KBe2(BO3)F2 (R32)
functional: HSE06 hybrid DFT
calculated minimum direct energy gap: 8.14 eV
expt.: optical gap = 9.7 eV (7 K, lowest)

orthorhombic AgBiSBr2 (Cmcm)
functional: r2SCAN+rVV10
crystal density: 6.54 g/cm3
energy relative to the most stable decomposition products: -3 meV per atom
cohesive energy (E_coh): 2.92 eV atom⁻¹